formula & symmetry & case & lab value & method & remark & result \\
\hline
InBiGaAlSb$_{4}$ & #5 & - & - & PET-OMAD-S (machine-learned potential) & - & volume 33.5 Å³ per atom \\
TiV$_{3}$O$_{8}$ & #10 & biaxially strained by +1% in the (001) plane & - & AM05 & - & net magnetic moment 0.25 μB per atom \\
CsInV2O7 & P2/c & - & - & PBE+U & - & net magnetic moment 0.00 μB per atom \\
Sn3N4 & I-43d & - & Sn3N4 (γ, spinel, Fd-3m): bulk modulus = 149 GPa (equation of state) & PET-OMat-S (machine-learned potential) & - & bulk modulus 89 GPa \\
LaHg$_{2}$ & #191 & biaxially strained by -1% in the (0001) plane & - & PET-OMat-S (machine-learned potential) & without LO-TO splitting & highest zone-center phonon frequency 114 cm⁻¹ \\
Ga2NSb & P-4m2 & - & - & DFT-LDA & - & volume 18.4 Å³ per atom \\
Pt$_{3}$TeSe$_{5}$ & #8 & biaxially strained by -1.6% in the (010) plane & - & PBE+D3(BJ) & - & lattice constant a 11.58 Å; lattice constant b 3.860 Å; lattice constant c 8.070 Å; density 10.21 g/cm³; mean distance to the nearest neighbour 2.530 Å; shortest distance from Te to its first shell of neighbours 2.629 Å \\
CoNiCu & #107 & under uniaxial strain of +0.5% in the [110] direction & - & GGA-PBEsol & - & lattice constant a 2.469 Å; lattice constant c 10.55 Å; density 9.353 g/cm³; mean distance to the nearest neighbour 2.426 Å; shortest distance from Cu to its first shell of neighbours 2.469 Å; longest distance from Cu to its first shell of neighbours 2.521 Å \\
kieserite-type MgH$_{2}$SeO$_{5}$ & #15 & under uniaxial strain of -3% in the [010] direction & - & PET-OMat-S (machine-learned potential) & - & volume 11.2 Å³ per atom \\
Zr2TiTaSi4 & Pmm2 & - & - & GGA-PBEsol & - & density of states within about 0.2 eV of the Fermi level 0.452 states/eV per atom \\
MgI2 & R-3m & -2.4% biaxial strain in the (0001) plane, other dimensions held & - & SevenNet-l3i5+D3(BJ) (machine-learned potential) & without LO-TO splitting & highest zone-center phonon frequency 239 cm⁻¹ \\
InAlSb$_{2}$ & #115 & at a pressure of 2 GPa & - & GGA-PBE & without LO-TO splitting & highest zone-center phonon frequency 316 cm⁻¹ \\
GeSi$_{5}$ & #8 & (001) in-plane biaxial strain of +2.4%, no out-of-plane cell relaxation & - & r²SCAN & - & calculated smallest direct gap 0.740 eV \\
InTe & P-6m2 & - & - & PBE+D3(BJ) & - & elastic constant C33 32.79 GPa; elastic constant C44 11.11 GPa; Poisson's ratio (Hill average) 0.259 \\
HfZrO$_{4}$ & #65 & - & - & HSE06@PBE & - & calculated band gap 5.59 eV \\
ZrHfCN & Cm & - & - & LAK & - & density of states within about 0.2 eV of the Fermi level 0.220 states/eV per atom \\
HfZrN & #65 & - & - & GGA-PBEsol & - & lowest optical phonon at the zone centre (negative if imaginary) 28.79 cm⁻¹ \\
PbZrO3 & Pm-3m & on the lattice of PbTiO3 & - & PBE+rVV10L & without LO-TO splitting & highest zone-center phonon frequency 777 cm⁻¹ \\
akimotoite (MgSiO$_{3}$) & - & biaxially strained by -1.5% in the (0001) plane & unstrained MgSiO3 (enstatite, Pbca): band gap = 8.8 eV (300 K, normal-incidence specular reflectance) & HSE06@PBE & - & calculated band gap 8.50 eV \\
Ta2VN3 & P-6m2 & - & - & GGA-PBEsol & - & density of states within about 0.4 eV of the Fermi level 0.381 states/eV per atom \\
tetragonal LaC$_{2}$ & - & under uniaxial strain of +0.8% in the [001] direction & - & r²SCAN & without LO-TO splitting & highest zone-center phonon frequency 1676 cm⁻¹ \\
Fe2PtNi & P2/m & -1.5% biaxial strain in the (001) plane & - & GGA-PBE & - & calculated band gap 0.00 eV \\
ZrSnSe4 & P-4m2 & at 4 GPa & - & GGA-PBE & - & lattice constant a 4.571 Å; lattice constant c 6.960 Å; density 6.003 g/cm³; mean distance to the nearest neighbour 2.656 Å; shortest distance from Sn to its first shell of neighbours 2.699 Å; longest distance from Sn to its first shell of neighbours 2.699 Å \\
In2PAs & C2 & - & - & GGA-PBE & - & lowest optical phonon at the zone centre (negative if imaginary) 51.97 cm⁻¹ \\
Ga$_{6}$AsN$_{5}$ & #157 & - & - & SevenNet-0 (machine-learned potential) & - & lowest optical phonon at the zone centre (negative if imaginary) 94.29 cm⁻¹ \\
GaSb & - & - & Poisson's ratio = 0.3 (sphalerite), Knoop hardness = 450 kgf/mm² (300 K), longitudinal speed of sound = 4.26 km/s (298 K), transverse speed of sound = 2.52 km/s, Debye temperature = 269 K (from the low-temperature elastic constants, on a single crystal) & PBEsol+D3(BJ) & - & Poisson's ratio (Hill average) 0.260; Vickers hardness (empirical estimate) 4.920 GPa; longitudinal speed of sound in a polycrystal 4.170 km/s; transverse speed of sound in a polycrystal 2.376 km/s; elastic Debye temperature 260.4 K \\
KScZr2O6 & Amm2 & on the lattice of KScTi2O6 & - & DFT-LDA & - & calculated band gap 3.57 eV \\
CaCo$_{2}$PAs & #107 & - & - & TPSS & doubtful: it includes the strain energy of another functional's geometry & formation energy -0.70 eV per atom \\
β-SbO2 & C2/c & - & SbO2 (Pna21): band gap = 3.26 eV (powder, UV-vis absorption at room temperature) & HSE & - & calculated smallest direct gap 3.501 eV \\
Ge$_{4}$SSe$_{2}$Te & #6 & - & - & rVV10 & - & lattice constant a 4.569 Å; lattice constant b 3.977 Å; lattice constant c 11.35 Å; density 4.898 g/cm³; mean distance to the nearest neighbour 2.584 Å; β of the conventional cell 90.64 ° \\
Ca$_{2}$CdZnSe$_{4}$ & #123 & - & - & PW91 & doubtful & density of states within about 0.2 eV of the Fermi level 0.121 states/eV per atom \\
Pb$_{2}$InVO$_{6}$ & #123 & - & - & PET-MAD-S 1.6 (machine-learned potential) & without LO-TO splitting & highest zone-center phonon frequency 777 cm⁻¹ \\